Calculated properties

SrMg2CuGa [I4mm] | PET-OMAD-S (machine-learned potential) | bulk modulus K: 41 GPa
In5Ga2N3As4 [R3m] | vdW-DF3-opt2 | density of states within about 0.4 eV of the Fermi energy: 0.152 states/eV per atom
LiAl2BiO6 [R3] | DFT (PBEsol) | atomic volume: 10.0 Å3/atom
Li2AuGe [F-43m] | r2SCAN meta-GGA | electrical resistivity at 300 K: 13.0 μΩ cm
lead bromide [Fm-3m] | PET-OMAD-S (machine-learned potential) | atomic volume: 32.1 Å3/atom; vs measured: PbBr2 (Pnma): volume 30.32 Å³/atom (diffraction)
Ga2Se2Te [I4_1md], -0.5% uniaxial strain along [001] | DFT (PBEsol) | lowest ω_opt(Γ) (< 0 if imaginary): 38.85 1/cm | one-third of the trace of the high-frequency dielectric tensor: 7.380 | isotropically averaged refractive index n(λ → ∞): 2.717 | n_e − n_o: -0.119
Na2InScSeS3 [Pm] | r2SCAN+SOC | hole effective mass (harmonic mean over directions): 0.559 mₑ
Nb5Fe [P4/mmm], +1.6% biaxial strain in the (001) plane, other dimensions held | MACE-MPA-0 (machine-learned potential) (remark: without LO-TO splitting) | highest optical phonon frequency at Γ: 219 1/cm
Mg2BiSbO6 [R-3] | r2SCAN+rVV10 | atomic volume: 12.5 Å3/atom
ZrGe2O6 [P-31m], +6.75% shear strain between [11-20] and [0001] | rigid-ion Morse (force field) | strain-induced change in total energy: 27.06 meV per atom | shear component of the stress tensor: 12.43 GPa
PtCoZnGa [F-43m] | HSE06 hybrid DFT (remark: not the ground state) | magnetic moment: 0.42 μB per atom
RuPtNiSi3 [R3m] | r2SCAN meta-GGA | atomic volume: 14.7 Å3/atom
Fe9ZnCd2 [Cmmm] | HSE06 hybrid DFT (remark: doubtful: it includes the strain energy of another functional's geometry) | E_f: 0.36 eV/atom
HfSnS4 [P3m1], +1.5% biaxial strain in the (0001) plane | vdW-DF-C09 | atomic volume: 22.8 Å3/atom
CaPdRuGe2 [I-4m2] | DFT (PBEsol) | density of states within about 0.4 eV of the Fermi energy: 0.411 states/eV per atom
CoPt3 [C2/m], +1.2% biaxial strain in the (001) plane | DFT (PBEsol) | calculated energy band gap: 0.00 eV
CdI2-type germanium diiodide [P-3m1] | HSE06 hybrid DFT | calculated minimum direct band gap: 2.626 eV; vs measured: band gap 2.59 eV (optical measurement)
NbWGe2Si2 [Cmmm] | r2SCAN meta-GGA | mass density: 8.948 g cm⁻³ | average nearest-neighbor distance: 2.669 angstrom | cell parameter a: 4.675 angstrom | lattice constant b: 8.149 angstrom | lattice parameter c: 4.659 angstrom | average Nb-site bond length (10 nearest neighbors): 2.703 angstrom
Au2SnSb [R-3m] | HSE06 hybrid DFT | bulk modulus K: 83 GPa
HgN2 [C2/m] | r2SCAN meta-GGA (remark: doubtful: two programs disagree under PBEsol) | one-third of the trace of the high-frequency dielectric tensor: 4.688 | isotropically averaged refractive index n(λ → ∞): 2.165
AuAgPb4 [P4/mmm] | optPBE-vdW | atomic volume: 29.7 Å3/atom
zinc-blende mercury selenide [F-43m], +2% biaxial strain in the (110) plane | BEEF-vdW | lowest ω_opt(Γ) (< 0 if imaginary): 94.89 1/cm
Ga3Al2N2Sb3 [I-4m2] | DFT (PBEsol) (remark: without LO-TO splitting) | highest optical phonon frequency at Γ: 473 1/cm
LuTaO4 [Cmc21] | DFT (PBEsol) | transverse elastic wave velocity in the polycrystal: 2.720 km/s | Debye temperature from elastic constants: 382.1 K
LiHfRhPb [F-43m] | DD-r2SCANH | calculated energy band gap: 1.56 eV
ordered HgS0.25Te0.75 [P3m1] | Stillinger-Weber (force field) | atomic volume: 31.3 Å3/atom
NiCuZnAl [P4mm], on the lattice of PdCuZnAl | DFT (PBEsol) | electrical resistivity at 300 K: 9.4 μΩ cm
CN [Pnnm] | HISS | atomic volume: 6.0 Å3/atom
La2AgAuIn2Ga4 [C2], -1.6% biaxial strain in the (001) plane | r2SCAN+SOC | density of states within about 0.2 eV of the Fermi energy: 0.295 states/eV per atom
Ti5TaAl2C4 [P-3m1] | r2SCAN+rVV10 | density of states within about 0.4 eV of the Fermi energy: 0.327 states/eV per atom
ordered In0.6Ga0.2Al0.2P [Cm] | r2SCAN+D3(BJ)-ATM | hole effective mass (harmonic mean over directions): 0.247 mₑ
Li3NbSe2Te2 [Cmm2] | HSE06 hybrid DFT | calculated energy band gap: 2.49 eV